compound & space group & system & method & remark & result & experiment \\
\hline
monoclinic La1 Li1 O6 Ti1 Zr1 & P2/m & - & MACE-MPA-0 (machine-learned potential) & - & incompressibility 164 GPa & - \\
orthorhombic Ba1 O3 Ti1 & Amm2 & - & PET-OMAD-S (machine-learned potential) & - & mean atomic volume 12.8 Å³/atom & volume = 12.87 Å³/atom (diffraction) \\
hexagonal ordered W$_{0.25}$Mo$_{0.75}$S$_{2}$ & P$\bar{6}$m2 & - & PBE+D3(BJ) & without LO-TO splitting & top zone-centre optical mode 468 1/cm & - \\
2H-WSe$_{2}$ & P6$_{3}$/mmc & under uniaxial strain of -3.6% in the [0001] direction & GFN1-xTB (tight binding) & - & lowest optical phonon frequency at Γ (imaginary shown as negative) 31.24 1/cm & - \\